| Formula | Space group | Case | lab value | Theory | Remark | Result |
|---|---|---|---|---|---|---|
| rhombohedral CsLiO<sub>8</sub>BrCl | R3m | - | - | HSE06 | - | calculated E<sub>g</sub> (direct) 4.766 eV; median of the optical transition energies 13.62 eV |
| monoclinic MoBr<sub>4</sub> | C2/m | - | - | r²SCAN+rVV10 | - | minimum first-shell distance around Br 2.459 Å; longest Br–neighbour distance in the first coordination sphere 2.652 Å |
| Fe2PtAlC | P4/mmm | - | - | LDA | doubtful | Hill shear modulus 86.99 GPa; polycrystalline Young's modulus (Hill) 233.3 GPa; elastic stiffness c11 438.3 GPa; elastic stiffness c12 206.7 GPa; elastic stiffness c13 127.4 GPa; elastic stiffness c33 415.2 GPa |
| rhombohedral CsOsBr<sub>6</sub> | R-3m | - | - | BLYP | - | ΔH<sub>f</sub> -0.81 eV per atom |
| VFe2Al | P4/mmm | - | - | PBEsol | - | ΔH<sub>f</sub> -0.43 eV per atom |
| rhombohedral Sc<sub>2</sub>InS | R-3m | - | - | PET-MAD-S 1.6 (machine-learned potential) | - | Hill shear modulus 46.56 GPa; polycrystalline Young's modulus (Hill) 115.3 GPa; elastic stiffness c11 127.7 GPa; elastic stiffness c12 30.98 GPa; elastic stiffness c13 53.20 GPa; elastic stiffness c33 132.5 GPa |
| 2H-MoTe2 | P63/mmc | +2.25% shear strain between [1-100] and [0001] | unstrained MoTe2 (2H hexagonal, P63/mmc): band gap 0.83 eV | HSE06 | - | calculated energy band gap 1.19 eV |
| YScN2 | C2/m | -4.5% uniaxial strain along [010], other dimensions held | - | MACE-MPA-0 (machine-learned potential) | - | strain energy 33.53 meV per atom; uniaxial stress (+ tensile, − compressive) -18.55 GPa |